Computed values

* K2NiF4-type ZrBa2O4: r2SCAN E_form -3.38 eV per atom
* L21 MnCo2Ge: r2SCAN E_form -0.27 eV per atom; vs expt.: formation enthalpy -127 kJ/mol (give or take 0.031, at 298 K, by direct synthesis calorimetry)
* MnCs2Cl5 (space group P4/mmm): r2SCAN+U+rVV10 E_form -1.86 eV per atom
* FeMnSrAs2 (space group P-3m1): r2SCAN E_form -0.72 eV per atom
* CrNdO3 (space group Pnma): r2SCAN E_form -3.16 eV per atom
* SrZn(CO3)2 (space group I-42d): r2SCAN E_form -1.90 eV per atom
* GaNi2Co3Mn2 (space group P4mm): r2SCAN E_form -0.20 eV per atom
* Mn2Ni3Ge (space group P4/nmm): r2SCAN E_form -0.28 eV per atom